Simulation summary

[DFT-r2SCAN] rocksalt tantalum carbide (space group #225), +1.6% biaxial strain in the (001) plane, other dimensions held (remark: without LO-TO splitting): ω_max(Γ) = 542 cm⁻¹
[DFT-PBE] HfP2 (space group P6/mmm): cell volume per atom = 16.2 Å3/atom
[DFT-PBEsol] w-boron nitride (space group #186) (remark: without LO-TO splitting): ω_max(Γ) = 1116 cm⁻¹; vs expt.: BN (hexagonal, P63/mmc): highest zone-centre phonon 1370 cm⁻¹ (Lorentz oscillator parameters from literature infrared data)
[DFT-PBEsol] Sb4C3 (space group R-3m) (remark: without LO-TO splitting): ω_max(Γ) = 552 cm⁻¹
[DFT (LDA)] galena (PbS) (space group Fm-3m), at 1 GPa: polycrystalline shear modulus in the Voigt-Reuss-Hill approximation = 35.75 GPa, isotropic Young's modulus in the Voigt–Reuss–Hill (VRH) scheme = 91.59 GPa, c11 = 175.5 GPa, c12 = 16.81 GPa, c44 = 19.58 GPa, Poisson's ratio (Voigt–Reuss–Hill average) = 0.281; vs expt.: PbS (Fm-3m) at ambient pressure: shear modulus 34.3 GPa (isotropic-solid value), Young's modulus 70.2 GPa (300 K, from measured sound speeds, ultrasonic pulse-echo); PbS (cubic, Fm-3m) at ambient pressure: Poisson's ratio 0.27 (polycrystal, 293 K); PbS (galena, Fm-3m) at ambient pressure: C11 127 GPa (single crystal, 298 K), C12 29.8 GPa (single crystal, 298 K), C44 24.8 GPa (single crystal, 298 K)
[TPSS] BeTiSi (space group #194): average DOS within approximately ±0.2 eV of the Fermi level = 0.272 states/eV per atom
[DFT-r2SCAN] blue gold (AuIn2), +0.5% uniaxial strain along [001]: average DOS within approximately ±0.2 eV of the Fermi level = 0.329 states/eV per atom, Fermi-surface average of vF = 12.14 10⁵ m/s, strain energy = -0.007 meV per atom, uniaxial stress σ (positive in tension) = 0.110 GPa
[DFT-PBE] ScInN2 (space group P4/mmm): formation energy = -0.72 eV per atom